- NiAs-type barium oxide, under uniaxial strain of +2.4% in the [1-100] direction: WC (remark: without LO-TO splitting) highest phonon wavenumber at q = 0 (without LO–TO splitting) 425 cm^-1; vs experiment: unstrained BaO (Fm-3m): highest zone-centre phonon = 146 cm⁻¹ (infrared TO mode)
- Sc2GaAl3 [Pmm2, no. 25]: r2SCAN DOS within ~0.2 eV of EF 0.356 states/eV per atom, polarization-averaged intraband plasma energy 4.651 eV, direction-averaged resistivity scaling figure of merit (ρ0λ) 15.56 10⁻¹⁶ Ω m²
- Au2HgGeS2Se2 [C2, no. 5]: r2SCAN V/N 27 Å³/atom
- Ba2ScHfO6 [Fm-3m, no. 225]: SevenNet-l3i5 (machine-learned potential) Hill shear modulus 68.33 GPa, aggregate Young's modulus Y (VRH) 175.8 GPa, C11 242.7 GPa, C12 84.82 GPa, C44 62.06 GPa, polycrystalline Poisson's ratio ν (Hill average) 0.287
- Sr2AuO2Br [R-3m, no. 166], constrained to the Sr2AuO2Cl lattice: r2SCANh calculated smallest direct gap 3.564 eV
- Be5MgS4Te2 [P3m1]: r2SCAN average electron effective mass 0.56 mₑ
- K2BaPtO4 [I-4m2, no. 119]: HSE06 (remark: doubtful) calculated energy band gap 0.5 eV
- Zn2SiGeSe6 [R3], +1.5% uniaxial strain along [0001], other dimensions held: HSE06+D3(BJ) calculated smallest direct gap 1.157 eV, strain energy 0.679 meV per atom, uniaxial stress (tension positive) 0.660 GPa
- V2MoRu [Fm-3m]: mBEEF DOS within ~0.2 eV of EF 0.493 states/eV per atom
- Sn4MgSe2Te3 [R3m]: MACE-MPA-0 (machine-learned potential) enthalpy of formation -0.5 eV atom⁻¹
- SrTa2O6 [P-31m]: PBEsol V/N 14 Å³/atom; vs experiment: SrTa2O6 (Pnma): volume = 13.12 Å³/atom (diffraction)
- Au2In [I4/mcm]: HSE06 calculated energy band gap 0.0 eV
- Cu2CdGeS2Te2 [Fmm2]: PBEsol V/N 23 Å³/atom
- Ti3O [R-3c]: PBEsol DOS within ~0.2 eV of EF 0.560 states/eV per atom
- Cs4ZnP2 [R-3m, no. 166], biaxially strained by -0.8% in the (0001) plane: r2SCAN V/N 43 Å³/atom
- Zn5S2SeTe2 [R3m, no. 160]: AK13 mean clamped-ion dielectric constant 5.888, orientationally averaged refractive index in the long-wavelength limit 2.427